First-principles data

According to HSE06, Pd1 S1 Se1 (Pca21, No. 29) has a calculated direct gap Eg,dir of 1.468 eV. As measured, Pd1 S1 Se1 (alloy, Pbca) has a band gap of 0.65 eV.
According to SevenNet-l3i5 (machine-learned potential), a neutral Te vacancy (site 1 of 5) in Bi1 Sb3 Se1 Te5 (Cm, No. 8) (vs. pure elements, 30 atoms/cell) (remark: doubtful: it includes the strain energy of another functional's geometry) has a ΔEf of 0.86 eV.
According to PBE, a neutral Sn interstitial in GeSi3C3Sn (P3m1) (32-atom cell) (remark: doubtful: the average over energy may be far from the value at the Fermi level itself, and can even change the other way) has a DOS within ~0.4 eV of EF of 0.153 states/eV per atom.
According to revTPSS, ordered ZnIn0.5Ga1.5O4 (R-3m, No. 166) has a calculated largest gap near EF of 1.803 eV and a calculated highest occupied to lowest unoccupied eigenvalue gap of 1.803 eV.
At the r²SCAN level, a neutral Mo-on-S antisite in a sheet of Mo1 S2 (supercell size: 36 atoms) (remark: doubtful) shows an electron affinity (EA) of 4.50 eV.
At the PBEsol level, Cu at the Zn position (next to 4 Se) in ordered Mg0.25Zn0.75S0.5Se0.5 (P3m1, No. 156) (site fraction 1/12) shows an energy of substitution of 1.45 eV.
At the HSE06 level, an ultrathin sheet of Rh1 S4 Ta1 shows an E_vac − E_VBM of 6.45 eV.
According to LDA, graphite (C) (P63/mmc) has a minimum optical phonon frequency ω_min at the Γ point (imaginary modes negative) of 45.08 cm⁻¹.
According to RPBE, P substituting for Se (site 2 of 2) in HfSSe (R3m) (1 in 8) (remark: doubtful: it includes the strain energy of another functional's geometry) has an energy of substitution of 2.19 eV.
According to rSCAN, ordered Pb5Zn0.5Cd0.5Te6 (C2/m, No. 12) (remark: doubtful: it includes the strain energy of another functional's geometry) has a formation energy from the elements of -0.44 eV atom⁻¹.
At the PET-OMAD-S (machine-learned potential) level, the (11-20) face of ordered W0.5Mo0.5N (P3m1, No. 156) (film thickness 8.7 Å) shows a γ_surf of 1.60 J/m².
According to PBEsol, the (11-20) face of Bi1 Br1 Hg1 Zn1 (P3m1, No. 156) (film thickness 4.7 Å) (remark: doubtful: it includes the strain energy of another functional's geometry) has a γ_surf of 0.16 J/m².
At the PET-OMat-S+D3(BJ) (machine-learned potential) level, P at the S position in ordered In0.5Ga0.5S0.25Se0.75 (P3m1, No. 156) (site fraction 1/4) shows an energy of substitution of 1.31 eV.
According to SCAN, ordered Sn0.125Ge0.125Si0.75O2 (C2, No. 5) has an electron band mass of 0.80 m₀.
According to PBEsol, the (11-20) surface of Ga2NP (P3m1) (3.5 Å film) has an electron affinity (EA) of 3.26 eV.
According to PBE, the (100) face of As1 Nb1 (I41md, No. 109) (film thickness 6.9 Å) has a γ_surf of 2.13 J/m².
At the vdW-DF-C09 level, a slab cut parallel to the (110) plane of Co1 Si2 (approximately 9 Å thick) shows a work function of 4.86 eV.
According to HSE06@PBE, ordered Sn0.5Ge1.5SiN4 (Pm, No. 6) has a calculated largest gap near EF of 3.607 eV and a calculated highest occupied to lowest unoccupied eigenvalue gap of 3.607 eV.
According to PBEsol, the (010) face of Si6 V1 W2 (C2/m, No. 12) (film thickness 6.7 Å) has a work function of 4.35 eV.
According to PBEsol, an ultrathin sheet of Mo1 S4 Sn1 has a work function of 5.95 eV.
According to PBEsol, S at the As position (next to 3 Al and 1 Ga) in ordered Ga0.2Al0.8As (Cm, No. 8) (site fraction 1/15) has an a of 6.948 Å, a unit cell dimension b of 20.06 Å, a lattice parameter c of 4.004 Å, a mean dopant–neighbour distance over the 4 closest atoms of 2.458 Å and a volume change per atom of -0.758 %.
According to PBE, the (11-20) face of Au2 In1 Sb2 Sn1 (R3m, No. 160) (film thickness 9.7 Å) (remark: doubtful) has a DOS within ~0.2 eV of EF of 0.490 states/eV per atom.
According to PBEsol, B at the Zn position (site 2 of 3) in ordered Cd0.4Zn0.6S (Cm, No. 8) (site fraction 1/9) has an energy of substitution of 3.20 eV.
At the SevenNet-0 (machine-learned potential) level, C1 N1 Nb1 V1 (P3m1, No. 156) shows a bulk modulus K of 267 GPa.